Hg2Ge (space group Fm-3m)
functional: PBEsol
mean atomic volume: 23.8 Å³ per atom

B3 beryllium telluride, uniaxially strained by +2% along [111]
functional: GFN1-xTB (tight binding)
mean atomic volume: 21.7 Å³ per atom

strontium monosilicide (space group Cmcm)
functional: PET-OMAD-S (machine-learned potential)
mean atomic volume: 26.7 Å³ per atom
expt.: volume = 27.64 Å³/atom (diffraction)

Ga2AlPAs2 (space group I-4m2)
functional: PBEsol
mean atomic volume: 21.9 Å³ per atom

SiSn (space group P-6m2), (0001)-plane biaxial strain: +1.5%
functional: PBEsol
mean atomic volume: 27.4 Å³ per atom

2H-elemental silicon, under 2 GPa
functional: EDIP (force field)
mean atomic volume: 19.6 Å³ per atom
expt.: Si (Fd-3m) at ambient pressure: volume = 20.02 Å³/atom (diffraction)

cubic diamond (carbon), under 20 GPa
functional: PET-OMAD-S (machine-learned potential)
mean atomic volume: 5.4 Å³ per atom
expt.: C (Fd-3m) at ambient pressure: volume = 5.67 Å³/atom (323 K, diffraction)

tungsten monophosphide (space group P-6m2)
functional: vdW-DF-C09
mean atomic volume: 14.5 Å³ per atom
expt.: WP (Pnma): volume = 14.39 Å³/atom (diffraction)

B1 magnesium monosulfide, uniaxially strained by +3% along [001]
functional: PBEsol
mean atomic volume: 17.7 Å³ per atom
expt.: unstrained MgS (Fm-3m): volume = 17.61 Å³/atom (diffraction)

TaVN2 (space group P-6m2)
functional: PBEsol
mean atomic volume: 9.6 Å³ per atom

lime (CaO), uniaxially strained by +1.5% along [001]
functional: PBEsol
mean atomic volume: 13.7 Å³ per atom
expt.: unstrained CaO (Fm-3m): volume = 13.92 Å³/atom (298 K, diffraction)

anatase TiO2 (space group I41/amd), at 4.5 GPa
functional: PBEsol
mean atomic volume: 11.1 Å³ per atom
expt.: TiO2 (I41/amd) at ambient pressure: volume = 11.37 Å³/atom (298 K, diffraction)

antifluorite Rb2Se (space group Fm-3m)
functional: rSCAN
mean atomic volume: 43.4 Å³ per atom
expt.: volume = 42.97 Å³/atom (diffraction)

InAlN2 (space group R-3m)
functional: PBEsol
mean atomic volume: 10.4 Å³ per atom

WMo (space group P21/m)
functional: EAM (force field)
mean atomic volume: 15.8 Å³ per atom

boron nitride (space group F-43m), uniaxially strained by +3% along [110]
functional: GFN1-xTB (tight binding)
mean atomic volume: 6.0 Å³ per atom
expt.: unstrained BN (F-43m): volume = 5.91 Å³/atom (diffraction)

CdZn2S3 (space group P3m1)
functional: PET-OMAD-S (machine-learned potential)
mean atomic volume: 21.0 Å³ per atom

zinc-blende CdSe (space group F-43m)
functional: PBE+D3
mean atomic volume: 28.3 Å³ per atom
expt.: CdSe (P63mc): volume = 28.05 Å³/atom (diffraction)

fluorite-type strontium dichloride (space group Fm-3m), uniaxially strained by -4.5% along [111]
functional: PBE
mean atomic volume: 29.1 Å³ per atom
expt.: unstrained SrCl2 (Fm-3m): volume = 28.30 Å³/atom (diffraction)

rock salt calcium monosulfide (space group Fm-3m), (001)-plane biaxial strain: +0.75%
functional: PBE
mean atomic volume: 23.7 Å³ per atom
expt.: unstrained CaS (Fm-3m): volume = 23.03 Å³/atom (diffraction)

digold sulfide (space group Pn-3m)
functional: PET-MAD-S 1.6 (machine-learned potential)
mean atomic volume: 24.8 Å³ per atom
expt.: volume = 21.09 Å³/atom (diffraction)

CuAl3 (space group Pm-3m)
functional: PET-OMAD-S (machine-learned potential)
mean atomic volume: 14.7 Å³ per atom

Mo3TiN4 (space group Pm-3m)
functional: PBEsol
mean atomic volume: 9.7 Å³ per atom

Na2HgO2 (space group I4/mmm), (001)-plane biaxial strain: -3%
functional: PBEsol
mean atomic volume: 14.7 Å³ per atom
expt.: unstrained Na2HgO2 (I4/mmm): volume = 15.58 Å³/atom (diffraction)

bcc elemental potassium
functional: PBEsol
mean atomic volume: 71.0 Å³ per atom
expt.: volume = 75.62 Å³/atom (diffraction)

beta-elemental tin, under 4.5 GPa
functional: PET-MAD-S 1.6 (machine-learned potential)
mean atomic volume: 25.5 Å³ per atom
expt.: Sn (I41/amd) at ambient pressure: volume = 27.06 Å³/atom (298 K, diffraction)

AlBP2 (space group P3m1), uniaxially strained by +3% along [1-100]
functional: PBEsol
mean atomic volume: 16.1 Å³ per atom

CuAu-ordered GaAlN2, (001)-plane biaxial strain: +0.5%
functional: PET-MAD-S 1.6 (machine-learned potential)
mean atomic volume: 11.0 Å³ per atom

AlMo3 (space group P4/mmm)
functional: PET-MAD-S 1.6 (machine-learned potential)
mean atomic volume: 15.3 Å³ per atom

delafossite copper(I) gallium oxide
functional: vdW-DF-cx
mean atomic volume: 11.2 Å³ per atom
expt.: volume = 11.32 Å³/atom (diffraction)

Ti2AlC MAX phase, (0001)-plane biaxial strain: +3%
functional: PBEsol
mean atomic volume: 14.3 Å³ per atom

hexagonal nickel sulphide
functional: PBE
mean atomic volume: 13.4 Å³ per atom
expt.: volume = 13.60 Å³/atom (diffraction)